Computed values

YCoAl5 (P4/mmm, tetragonal) was studied in DFT (r2SCAN), where its lattice parameter a equals 4.181 Å, its length of lattice vector c equals 6.829 Å, its calculated density equals 3.933 g/cm3, its mean nearest-neighbour distance equals 2.596 Å, its d_min(Al–first shell) equals 2.451 Å and its maximum first-shell Al–neighbour separation r_max equals 2.987 Å.
Cu2HgPbSe2Te2 (Fmm2, orthorhombic) was studied in DFT (r2SCAN) (remark: without LO-TO splitting), where its highest optical phonon frequency at Γ equals 171 1/cm.
Within MACE-MPA-0+D3(BJ) (machine-learned potential), MgTe (R-3m) (+0.5% biaxial strain in the (0001) plane) is found to have a frequency of the lowest Γ-point optical mode (negative values denote imaginary frequencies) of 62.81 1/cm.
Within DFT (PBEsol), BeZnCd4Se6 (Cm) (on the lattice of BeZnCd4S6) (remark: without LO-TO splitting) is found to have a highest optical phonon frequency at Γ of 587 1/cm.
Within PET-MAD-S 1.6+D3(BJ) (machine-learned potential), silicon carbide (Cmmm, orthorhombic) (under 9 GPa pressure) (remark: doubtful: it relaxed to a cell whose proportions differ from the given one's by over 8%; without LO-TO splitting) is found to have a highest optical phonon frequency at Γ of 1447 1/cm. When SiC (3-layer polytype, F-43m) at ambient pressure is measured, the highest zone-centre phonon is 795 cm⁻¹ (Raman).
scandium sesquisulfide (C2/m, monoclinic) (under uniaxial strain of -0.75% in the [010] direction) was studied in WC, where its calculated band-gap energy equals 0.98 eV. As measured, unstrained Sc2S3 (Fddd) has a band gap of 2.8 eV.
Ag3Si2 (R-3m, rhombohedral) was studied in WC, where its near-Fermi-level density of states (DOS, window half-width ≈ 0.2 eV) equals 0.294 states/eV per atom.
HfVSe2Te2 (P-3m1, trigonal) was studied in r2SCAN+D3(BJ)+SOC, where its near-Fermi-level density of states (DOS, window half-width ≈ 0.2 eV) equals 0.568 states/eV per atom, its highest spin moment of any atom equals 1.666 μ_B and its maximum absolute site-resolved orbital moment m_orb equals 0.052 μ_B.
Sc2InYN4 (Cmmm, orthorhombic) was studied in DFT (PBEsol), where its average volume per atom equals 12.4 Å^3/atom.
Within DFT (r2SCAN), In3AsSb2 (P3m1, trigonal) is found to have an average volume per atom of 33.0 Å^3/atom.
Within DFT (PBEsol), Mn (R-3m) (at 15 GPa) is found to have a frequency of the lowest Γ-point optical mode (negative values denote imaginary frequencies) of 141.7 1/cm.
Sr2ScAlO6 (Fm-3m, cubic) was studied in DFT (PBEsol), where its average volume per atom equals 12.2 Å^3/atom.
Within PET-OMAD-S (machine-learned potential), Y2ScAlN4 (R3m, rhombohedral) is found to have a frequency of the lowest Γ-point optical mode (negative values denote imaginary frequencies) of 115.3 1/cm.
PbSe2 (I4/mcm) was studied in HSE12s, where its calculated lowest direct bandgap equals 0.769 eV.
Within DFT (r2SCAN), KScSe2 (P-3m1) is found to have an E_form of -1.86 eV/atom.
Li4TiSnO6 (C2/m, monoclinic) was studied in RPA@r2SCAN (remark: doubtful: the cell and its end members may not have kept one structure), where its E_mix (ref. Li2SnO3 and Li2TiO3, both Cmmm) equals 25.00 meV/atom.